Computed values

TiW5 in C2/m, no. 12 / HSE12s / density of states N(E) averaged over approximately EF ± 0.2 eV: 0.417 states/eV per atom
HfV3O6 in R-3, no. 148, ε_biax = -1.6% in the (0001) plane / DFT (PBEsol) / volume: 11 Å³ per atom
Tl2Se5 in C2/m / r2SCAN meta-GGA / lattice parameter a: 10.67 Å / unit-cell parameter b: 8.392 Å / unit-cell parameter c: 4.978 Å / volumetric mass density: 6.655 g/cm^3 / average nearest-neighbor distance ⟨dNN⟩: 2.673 Å / conventional unit-cell parameter β: 115.8 degrees
Ca2MnSbO6 in C2/m, +2.4% shear strain between [001] and [010] / HSE06 hybrid DFT (remark: not the ground state) / net magnetization: 0.4 μB per atom
C4H4N8O2 in P21/c, no. 14 / HSE06+D3 / lattice parameter a: 7.695 Å / unit-cell parameter b: 6.329 Å / unit-cell parameter c: 7.785 Å / volumetric mass density: 1.787 g/cm^3 / average nearest-neighbor distance ⟨dNN⟩: 1.167 Å / conventional unit-cell parameter β: 106.0 degrees [lab value: a = 7.581, b = 6.325, c = 7.891 Å (single crystal, 153 K, single-crystal X-ray diffraction, on the paper's own axes)]
ordered InP0.2As0.8 in Imm2, no. 44, ε_biax = +1.5% in the (100) plane / vdW-DF-cx / volume: 29 Å³ per atom
BaSrLaNbO6 in Cm, no. 8 / DFT (PBEsol) / median energy of optical excitations: 7.494 eV
BeNi2Si in P4/mmm, no. 123 / DFT (PBEsol) / volume: 10 Å³ per atom
Pt3CuAl2 in P3m1 / DFT-LDA / formation energy: -0.5 eV per atom
Fe7Mn in Cmmm, no. 65 / DFT (PBEsol) / volume: 11 Å³ per atom
Au6Si2O7 in P2/c / r²SCAN+D4 (remark: doubtful: it includes the strain energy of another functional's geometry) / formation energy: -1.0 eV per atom
PuGe2 in C2/c, no. 15, +1.5% [001] uniaxial strain / r2SCAN meta-GGA / density of states N(E) averaged over approximately EF ± 0.4 eV: 1.003 states/eV per atom / maximum spin magnetic moment on a single atom: 5.078 μB / ΔE vs. the undeformed cell: 1.010 meV/atom / uniaxial stress σ (positive in tension): 0.954 GPa
Pd4Ge in P-1 / DFT (PBEsol) / density of states N(E) averaged over approximately EF ± 0.2 eV: 0.516 states/eV per atom
SiN2 in Pa-3, no. 205, +1.2% [001] uniaxial strain / HSE12 / theoretical band gap Eg: 7.3 eV
Cs2BaIrO4 in I-4m2, no. 119 / DFT (PBEsol) (remark: not the ground state; doubtful: a reported test of magnetic order or of stability may not show what is said of it) / net magnetization: 0.0 μB per atom
ordered Mg0.25Cd0.5Zn0.25Te in R3m, no. 160, R3m-type order, 40% pairs of dissimilar atoms / HSE06 hybrid DFT / volume: 33 Å³ per atom
Zr2InN MAX phase, under biaxial strain of +1.6% in the (0001) plane, other dimensions fixed / HSE06 hybrid DFT / density of states N(E) averaged over approximately EF ± 0.2 eV: 0.354 states/eV per atom / ΔE vs. the undeformed cell: 8.880 meV/atom / mean biaxial stress (tension positive): 5.100 GPa
Ca6Al2O in Fm-3m, no. 225 / HSE06 hybrid DFT / density of states N(E) averaged over approximately EF ± 0.2 eV: 0.885 states/eV per atom / elastic constant C11: 13.37 GPa / elastic constant C12: 49.23 GPa / elastic constant C44: 37.05 GPa
Ga4B3As7 in R3m, no. 160 / MS2 / theoretical lowest direct bandgap: 0.628 eV
PdPtCu2O4 in P2/m, no. 10, -2% [001] uniaxial strain / DFT (PBEsol) / volume: 11 Å³ per atom
ordered HgSnSe0.5Te1.5 in C2/m, no. 12 / MACE-MPA-0 (machine-learned potential) (remark: without LO-TO splitting) / ω_max(Γ): 113 cm-1
Hf3Pd2In3 in P-62m / PET-MAD-S 1.6 (machine-learned potential) / Hill shear modulus: 57.53 GPa / E_VRH: 147.8 GPa / elastic constant C11: 190.1 GPa / elastic constant C12: 72.06 GPa / elastic constant C13: 91.70 GPa / elastic constant C33: 142.3 GPa
GeBi2Sb2Te7 in P-3m1 / rev-vdW-DF2 (remark: doubtful: the gap is so narrow that the bands may be inverted) / me*: 0.10 m0
beta-oxygen (O), ε_biax = -2% in the (0001) plane / TM / net magnetization: 1.0 μB per atom